Calculated properties

When rhombohedral Sb₂Te₃ (R3̄m) is calculated with LDA, the elastic constant C44 is 49.77 GPa, the Poisson's ratio (Hill average) is 0.258, the longitudinal speed of sound in a polycrystal is 3.698 km/s, the transverse speed of sound in a polycrystal is 2.113 km/s and the elastic Debye temperature is 222.6 K. Measurements on it find a longitudinal speed of sound of 2.9 km/s (bulk reference value), a transverse speed of sound of 1.75 km/s (polycrystal, 300 K, resonant ultrasound) and a Debye temperature of 160 K.